Computed values

Ir2Te2BrCl in Pmm2; r²SCAN+rVV10; atomic volume 24.4 A^3/atom
ZrSiSe in P4/nmm; PBEsol; atomic volume 18.0 A^3/atom; vs measured: volume = 18.30 Å³/atom (diffraction)